When ErNiSb (F-43m) is calculated with PBE, the total magnetic moment per atom is 0.9 μB per atom.
When Cl4CuZn (P-4m2) (biaxially strained by -2.25% in the (001) plane) is calculated with PBE+D3(BJ), the total magnetic moment per atom is 0.1 μB per atom.
When MoVS2Se2 (P-6m2) is calculated with LDA, the total magnetic moment per atom is 0.0 μB per atom.
When YFeO3 (R-3c) is calculated with LDA, the total magnetic moment per atom is 0.2 μB per atom.
We ran LDA on cubic F3Ti and found that its total magnetic moment per atom is 0.2 μB per atom.
When Al2CrFeGe2 (P-4m2) is calculated with PBEsol, the total magnetic moment per atom is 0.5 μB per atom.
We ran PBEsol on RhCo (R-3m) (+0.8% uniaxial strain along [0001]) (remark: doubtful) and found that its total magnetic moment per atom is 1.1 μB per atom.
When MnNi2Pt (Pmmm) (under uniaxial strain of +0.5% in the [001] direction) is calculated with PBE, the total magnetic moment per atom is 1.2 μB per atom.
When paramelaconite (Cu4O3) (biaxially strained by -3% in the (001) plane) is calculated with WC, the total magnetic moment per atom is 0.0 μB per atom.
When CsFeS2 (Immm) (under uniaxial strain of +0.5% in the [010] direction) is calculated with r2SCAN, the total magnetic moment per atom is 0.0 μB per atom.
We ran PBE on Ni5Pt (P2/m) and found that its total magnetic moment per atom is 0.6 μB per atom.
When CrCuTe2 (P-3m1) is calculated with rSCAN, the total magnetic moment per atom is 0.8 μB per atom.
When spinel GeNi2O4 (ferromagnetic (001) planes stacked antiferromagnetically) is calculated with mBJ, the total magnetic moment per atom is 0.0 μB per atom.
Experimentally, CoFe2O4 (Fd-3m) has a saturation moment per atom of 0.529 μB (inverse spinel, extrapolated to 0 K). We ran r2SCAN on spinel CoFe2O4 (Fd-3m) and found that its total magnetic moment per atom is 1.0 μB per atom.
We ran PBE on FeMnNi2 (I-4m2) (biaxially strained by +3.6% in the (001) plane) (remark: not the ground state) and found that its total magnetic moment per atom is 1.8 μB per atom.
We ran r2SCAN on HgS4V2 (Fd-3m) and found that its total magnetic moment per atom is 0.6 μB per atom.
When Fe0.5Ni0.5 (alloy, Fm-3m) is measured, the saturation moment per atom is 1.65 μB (magnetisation). When FeNi (P4/nmm) (initially P4/nmm) is calculated with PBE, the total magnetic moment per atom is 1.5 μB per atom.
We ran WC on ZrVCN (P4/mmm) (on the lattice of ZrNbCN) (remark: doubtful) and found that its total magnetic moment per atom is 0.1 μB per atom.
We ran optB88-vdW on Fe2MnNi12Pt (R-3m) and found that its total magnetic moment per atom is 1.0 μB per atom.
When CuMnNi2 (Cmmm) is calculated with PBE (remark: not the ground state; doubtful), the total magnetic moment per atom is 0.9 μB per atom.
When rhodochrosite (CMnO3) (R-3c) is calculated with SCAN (remark: not the ground state), the total magnetic moment per atom is 1.0 μB per atom.
We ran PBE on Ba4Cd3Cr2As6 (Cmcm) and found that its total magnetic moment per atom is 0.0 μB per atom.
When FeO6Pb2Ta (Pmm2) (at a pressure of 1.5 GPa) is calculated with PBEsol, the total magnetic moment per atom is 0.5 μB per atom.
We ran PBE on LiFe6Ga4 (R-3m) and found that its total magnetic moment per atom is 1.1 μB per atom.
We ran PBEsol on AlFeLa2O6 (P4/mmm) (remark: doubtful) and found that its total magnetic moment per atom is 0.2 μB per atom.
In the lab, unstrained FeNaO2 (R-3m) shows a saturation moment per atom of 1.25 μB (in a saturating field, pulsed-field magnetization to 25 T). We ran r2SCAN on FeNaO2 (C2/m) (biaxially strained by +2% in the (001) plane) and found that its total magnetic moment per atom is 0.0 μB per atom.
We ran PBEsol on FeNaO6Sn2 (C2/c) (biaxially strained by -0.8% in the (001) plane) (remark: not the ground state) and found that its total magnetic moment per atom is 0.5 μB per atom.
When Fe2K4NiO6 (C2/m) is calculated with r2SCAN, the total magnetic moment per atom is 0.0 μB per atom.
When Hf2MoO8Ti (Pmm2) is calculated with WC, the total magnetic moment per atom is 0.2 μB per atom.
When ErO4V (I-4m2) (in the unit cell of ErNbO4) is calculated with PBE, the total magnetic moment per atom is 0.5 μB per atom.
When Ba2O6RuTi (Pmm2) is calculated with PBE, the total magnetic moment per atom is 0.0 μB per atom.
We ran PBEsol on Co2FeMn (P4mm) (under uniaxial strain of +1% in the [100] direction) (remark: doubtful) and found that its total magnetic moment per atom is 0.7 μB per atom.